First-principles data

trigonal BaSi2 (space group P-3m1) | PBEsol | computed band gap: 0.00 eV; vs measured: BaSi2 (Pnma): band gap 1.24 eV (diffuse reflectance)
Zr3TiTe8 (space group C2/m) | r²SCAN+rVV10 | computed band gap: 0.00 eV